HSE gives monoclinic indium tantalate a calculated lowest direct bandgap of 5.53 eV, a calculated band gap with SOC of 5.33 eV, a calculated density of 8.25 g/cm³ and a decomposition energy (negative if stable) of -54 meV/atom.
r²SCAN gives a (10-10)-oriented Au5Ag3S4 surface (R-3m, no. 166) (remark: may be polar) a surface energy of 0.48 J/m^2.
r²SCAN+U gives a (0001)-oriented CoNi2CsO6 surface (P-31m, no. 162) (spin-unpolarized) a surface energy of 0.39 J/m^2.
As measured, Sc2Si2O7 (C2/m) has a volume of 11.47 Å³/atom (diffraction). r²SCAN+rVV10 gives scandium disilicate (Sc2Si2O7) (P-1, no. 2) an average volume per atom of 10.7 Å^3/atom.
r²SCAN gives Ta3C2N (P63/mmc, no. 194) a net magnetic moment μ of 0.00 μB/atom.
r²SCAN+rVV10 predicts that AuCu2AgDy4Sr4Te6Se6 (Pm, no. 6) has a shear modulus of elasticity of 26 GPa and an E of 67 GPa.
derived from AMSET without the carriers' screening of phonons (r²SCAN's bands fitted to HSE06's, with spin-orbit coupling), and from the phonons' Boltzmann equation (r²SCAN+rVV10) predicts that ZnAlSbTe (R3m) has a dimensionless figure of merit at 900 K, optimized over hole concentration, with the phonon thermal conductivity scaled from 300 K of 0.37.
r²SCAN predicts that CdMgB24C4 (Imm2, no. 44) has a calculated density of 3.34 g/cm³ and an E_coh of 6.16 eV per atom.
r²SCAN predicts that ordered Ga1.5Al0.5O3 (R3, no. 146) has a shear modulus of elasticity of 116 GPa and an E of 299 GPa.
r²SCAN+rVV10 predicts that Hg2PoF5 (P41212, no. 92) has a calculated density of 8.07 g/cm³, a decomposition energy (negative if stable) of 104 meV/atom, an E_coh of 2.75 eV per atom and an electronic DOS g(E_F) of 0.05 per eV per atom.
GGA-PBEsol predicts that Ca4SiN4 (P-43m, no. 215) has a formation enthalpy of -0.83 eV per atom.
r²SCAN gives a (311)-oriented Y2CaS4 surface (Fd-3m, no. 227) a surface energy of 0.79 J/m^2.